In experiments on unstrained RbI (rocksalt, Fm-3m), the band gap is 6.1 eV. According to HSE06@PBE, CsCl-type RbI in Pm-3m (on the lattice of KI) has a theoretical energy gap of 4.54 eV. At the r²SCAN level, ordered Ta₀.₅Nb₀.₅As in Imm2 (under biaxial strain of +1.6% in the (100) plane) shows a d_max from As to its first coordination shell of 2.641 Å and a relative change in the (100) interplanar spacing of -1.374 %. According to DFT-LDA, ordered Hf₀.₅Ti₀.₅SiO₄ in I-4m2 (under biaxial strain of +2.4% in the (001) plane) has a theoretical minimum vertical band gap of 2.398 eV. According to PBE+D3(BJ), PtHfSe₄ in C2/m (lattice fixed to that of TiPtSe₄) has a mean density of states in a window of roughly ±0.2 eV centred on EF of 0.195 states/eV per atom.